compound  symmetry  case  method  remark  result
AcCuSb2  I4/mmm  (105) surface  r2SCAN+rVV10  -  electron work function 4.0 eV
Lu3TiO6  R-3  -  r2SCAN+U  -  E_f -3.8 eV atom⁻¹
NaSr3Mn4O12  P-3m1  (01-11) surface  r²SCAN  perhaps lowered by a distortion  surface energy 1.2 J/m2
PbSn7Te8  Pmmm  -  r2SCAN+rVV10  -  density 6.67 g cm⁻³; energy above the convex hull of competing phases 2 meV/atom; cohesive energy per atom 3.27 eV atom⁻¹
Y2Bi4O8Te  P42/mcm  (001) surface  r2SCAN+rVV10  -  ionisation energy 5.3 eV
Mg2Ti3O8  P63mc  (0001) surface  r²SCAN  may be polar  surface energy 1.2 J/m2
K3PtHS2O6Cl2  Cmc21  -  r²SCAN  -  computed energy gap 3.6 eV
scheelite lanthanum niobate  -  -  PBEsol ΔSCF, scaled to measurement  -  estimated position of the lowest-energy 4f–5d absorption of trivalent cerium 3.31 eV